DFT results

In<sub>2</sub>PBi [R3m, #160] was studied in DFT-HSE06, where its calculated band-gap energy equals 0.00 eV. Within DFT-HSE06, Cs2TiF4Cl2 [C2/m] (at 1 GPa) is found to have a calculated band-gap energy of 4.90 eV. Ga<sub>4</sub>SnSb<sub>2</sub>S [I-42m, #121] was studied in DFT-HSE06, where its calculated band-gap energy equals 0.68 eV. Within DD-PBE0, FrScS2 [P63/mmc] is found to have a calculated band-gap energy of 2.78 eV. FrCsAt<sub>2</sub> [P4/mmm, #123] (+1.6% biaxial strain in the (001) plane) was studied in DFT-HSE06, where its calculated band-gap energy equals 3.45 eV. Within DFT-r2SCAN, BaLaZn<sub>2</sub>Ge<sub>2</sub> [P-3m1, #164] is found to have a calculated band-gap energy of 0.00 eV. silicon monophosphide (SiP) [P-3m1, #164] (+0.5% biaxial strain in the (0001) plane) was studied in DFT (LDA), where its calculated band-gap energy equals 0.00 eV. Experimentally, unstrained SiP (Cmc21) has a band gap of 1.71 eV. Within HISS+SOC, SrMgAg2In2 [P-3m1] (+3% shear strain between [1-100] and [0001]) is found to have a calculated band-gap energy of 0.00 eV. CaSr<sub>3</sub>S<sub>4</sub> [P4/mmm, #123] was studied in DD-RSH-CAM, where its calculated band-gap energy equals 4.23 eV. Within vdW-DF2, CaPdAg<sub>4</sub> [F-43m, #216] is found to have a calculated band-gap energy of 0.00 eV. Within MS-B86bl, niobium subcarbide (Nb<sub>2</sub>C) [P-3m1, #164] is found to have a calculated band-gap energy of 0.00 eV. When NbC0.5 (alloy, orthorhombic) is measured, the band gap is 0 eV (a metal, no gap). carborundum (SiC) [P3m1, #156] (-1.5% uniaxial strain along [11-20]) was studied in HISS, where its calculated band-gap energy equals 3.01 eV. In the lab, unstrained SiC (6H, P63mc) shows a band gap of 3.03 eV (0 K, indirect). Within DFT-HSE06, GaAl<sub>2</sub>N<sub>2</sub>As [P2<sub>1</sub>, #4] is found to have a calculated band-gap energy of 3.20 eV. AuFeO<sub>2</sub> [R-3m, #166] was studied in DFT-HSE06 (remark: doubtful), where its calculated band-gap energy equals 0.88 eV. Within r²SCAN+rVV10+SOC, Ba<sub>2</sub>LuPO<sub>6</sub> [Fm-3m, #225] (+1.6% biaxial strain in the (001) plane, other dimensions held) is found to have a calculated band-gap energy of 4.91 eV. Within RS-DDH, Y<sub>2</sub>Sc<sub>2</sub>GaN<sub>5</sub> [Immm, #71] (on the lattice of Y2Sc2InN5) is found to have a calculated band-gap energy of 1.34 eV. Ti<sub>4</sub>Pt<sub>4</sub>PbSi<sub>3</sub> [I-42m, #121] (on the lattice of Ti4Pt4GeSi3) was studied in r²SCAN50, where its calculated band-gap energy equals 3.47 eV. VCr3SeS5 [P1] was studied in evGW0@r²SCAN (remark: not the ground state), where its calculated band-gap energy equals 1.09 eV. Ag<sub>2</sub>HgSnS<sub>2</sub>Te<sub>2</sub> [Fmm2, #42] was studied in HISS+SOC, where its calculated band-gap energy equals 0.69 eV. LiVCoAl [F-43m] (+2.4% biaxial strain in the (001) plane) was studied in DFT-HSE06, where its calculated band-gap energy equals 0.80 eV. Within DD-r²SCANH, bismuth tetroxide (BiO<sub>2</sub>) [C2/c, #15] is found to have a calculated band-gap energy of 2.67 eV. When BiO2 (C2/c) is measured, the band gap is 2.0 eV (powder). TaB<sub>3</sub> [C2/m, #12] (on the lattice of VB3) was studied in HSE03+SOC, where its calculated band-gap energy equals 0.00 eV. Within DFT-PBEsol, Sc<sub>3</sub>PtRh<sub>2</sub>Ga<sub>3</sub> [P-62m, #189] is found to have a calculated band-gap energy of 0.00 eV. Ga<sub>5</sub>PAsSb<sub>3</sub> [Imm2, #44] (on the lattice of Al5PAsSb3) was studied in DFT-r2SCAN, where its calculated band-gap energy equals 0.42 eV.